Br2Sr2Te (R-3m) was studied in GLLB-SC, where its calculated smallest valence-to-conduction band gap at the same k-point equals 5.627 eV.

BaF6Si (Fm-3m) (+4.5% biaxial strain in the (001) plane, other dimensions held) was studied in vdW-DF-cx, where its calculated smallest valence-to-conduction band gap at the same k-point equals 6.482 eV.

Within B3PW91, Cd4MgSe2Te3 (R3m) (at 6 GPa) is found to have a calculated smallest valence-to-conduction band gap at the same k-point of 1.760 eV.

Within QSGW, BaClF (P4/nmm) is found to have a calculated smallest valence-to-conduction band gap at the same k-point of 9.063 eV.

Ag2GeMgTe4 (I-42m) was studied in HSE06, where its calculated smallest valence-to-conduction band gap at the same k-point equals 0.817 eV.

Within HSE06, TlGa3Al2P6 (P3m1) is found to have a calculated smallest valence-to-conduction band gap at the same k-point of 1.339 eV.

Within HSE06, Be3S5Se3Zn5 (P3m1) is found to have a calculated smallest valence-to-conduction band gap at the same k-point of 2.834 eV.

AlHNaSb (P63mc) was studied in evGW0@r²SCAN, where its calculated smallest valence-to-conduction band gap at the same k-point equals 3.405 eV.

Within PBEsol, Ba2HN (P-3m1) is found to have a calculated smallest valence-to-conduction band gap at the same k-point of 1.412 eV.

O2Sc2Se (P-3m1) was studied in MS-PBEl, where its calculated smallest valence-to-conduction band gap at the same k-point equals 2.457 eV.

In the lab, HfO3Sr (Pnma) shows a band gap of 6.1 eV (film, spectroscopic ellipsometry). Within DD-r²SCANH, HfO3Sr (Cmcm) (+3% biaxial strain in the (010) plane, other dimensions held) is found to have a calculated smallest valence-to-conduction band gap at the same k-point of 6.473 eV.

B2CdO6Pb (R-3) was studied in M06-SX, where its calculated smallest valence-to-conduction band gap at the same k-point equals 3.934 eV.

B2GaN2P (I-4m2) (at 9 GPa) was studied in M08-HX, where its calculated smallest valence-to-conduction band gap at the same k-point equals 4.631 eV.

RbNaZn2As2 (P-3m1) was studied in HSE06, where its calculated smallest valence-to-conduction band gap at the same k-point equals 1.081 eV.

Within HSE12s, BeTe2Zn (P-4m2) is found to have a calculated smallest valence-to-conduction band gap at the same k-point of 2.796 eV.

AlN7Sc6 (Immm) (+1.6% biaxial strain in the (001) plane, other dimensions held) was studied in HSE06, where its calculated smallest valence-to-conduction band gap at the same k-point equals 1.519 eV and its ⟨σ_∥⟩ (tension positive) equals 8.372 GPa.

H2HfSe (R3m) (-2.25% biaxial strain in the (0001) plane, other dimensions held) was studied in DD-r²SCANH, where its calculated smallest valence-to-conduction band gap at the same k-point equals 1.259 eV.

Within N12, Hf2S4Se2Zr (Cm) is found to have a calculated smallest valence-to-conduction band gap at the same k-point of 1.479 eV.

Within HSE06, Al4P3Sb (Amm2) is found to have a calculated smallest valence-to-conduction band gap at the same k-point of 1.148 eV.

Within DD-r²SCANH, Ba2HfS2Se2 (I4/mmm) (+1.2% biaxial strain in the (001) plane) is found to have a calculated smallest valence-to-conduction band gap at the same k-point of 1.862 eV.

BBa2HN2 (R-3m) was studied in HSE06, where its calculated smallest valence-to-conduction band gap at the same k-point equals 3.917 eV.

Li2S3Si (Cmc21) (at 8 GPa) was studied in DSH, where its calculated smallest valence-to-conduction band gap at the same k-point equals 5.221 eV.

Within HSE06, S7SeZn8 (P3m1) is found to have a calculated smallest valence-to-conduction band gap at the same k-point of 2.797 eV.

CaO4W (P2/c) was studied in DSH, where its calculated smallest valence-to-conduction band gap at the same k-point equals 6.569 eV.

Within HSE06, BGa2N2P (Imm2) (+2% uniaxial strain along [001]) is found to have a calculated smallest valence-to-conduction band gap at the same k-point of 2.309 eV.

In experiments on Si (phase not stated) at ambient pressure, the smallest direct gap is 3.4 eV (4 K). Within r²SCAN0, bct Si (I4/mmm) (at 2 GPa) is found to have a calculated smallest valence-to-conduction band gap at the same k-point of 1.691 eV.

Within M06-HF, InO (I4/mmm) (at 8 GPa) is found to have a calculated smallest valence-to-conduction band gap at the same k-point of 8.540 eV.

Within HSEsol, GaAsO4 (I-4) is found to have a calculated smallest valence-to-conduction band gap at the same k-point of 5.724 eV.

Within PBEsol+U, Be5STe4 (R3m) is found to have a calculated smallest valence-to-conduction band gap at the same k-point of 1.836 eV.

Within HSE06, AlInS4Zn (I-4) (+3% biaxial strain in the (100) plane, other dimensions held) is found to have a calculated smallest valence-to-conduction band gap at the same k-point of 3.072 eV, a strain energy of 11.86 meV per atom and a ⟨σ_∥⟩ (tension positive) of 2.615 GPa.

AgF6KZr (P312) (at 20 GPa) was studied in HSE06, where its calculated smallest valence-to-conduction band gap at the same k-point equals 4.537 eV.

AuCuGeSe4Zn (I-4) was studied in TPSSh, where its calculated smallest valence-to-conduction band gap at the same k-point equals 0.441 eV.